{"formula": "monoclinic Lu(OH)Se", "sg": "P2₁/m", "xc": "r2SCAN", "E_g (r2SCAN, no SOC) [eV]": 2.59}
{"formula": "tetragonal Ac₂Ti₂O₅S₂", "sg": "I4/mmm", "xc": "r2SCAN", "E_g (r2SCAN, no SOC) [eV]": 1.20}
{"formula": "monoclinic NaCeBrCl₄", "sg": "C2/m", "xc": "r2SCAN", "E_g (r2SCAN, no SOC) [eV]": 1.48}
{"formula": "triclinic C₁₆H₁₃BrN₂O₄S", "sg": "P1̄", "xc": "r2SCAN", "E_g (r2SCAN, no SOC) [eV]": 2.23}
{"formula": "orthorhombic AlS", "sg": "Imm2", "xc": "r2SCAN", "E_g (r2SCAN, no SOC) [eV]": 1.74}
{"formula": "CuC4NH3I", "sg": "P-1", "xc": "r2SCAN", "E_g (r2SCAN, no SOC) [eV]": 0.90, "experiment": "optical gap = 2.28 eV (powder, diffuse reflectance)"}
{"formula": "monoclinic BaIn₂HfF₈", "sg": "P2/m", "xc": "r2SCAN", "E_g (r2SCAN, no SOC) [eV]": 2.41}
{"formula": "trigonal CsRb₂Sb₂Cl₉", "sg": "P3̄m1", "xc": "r2SCAN", "E_g (r2SCAN, no SOC) [eV]": 2.38}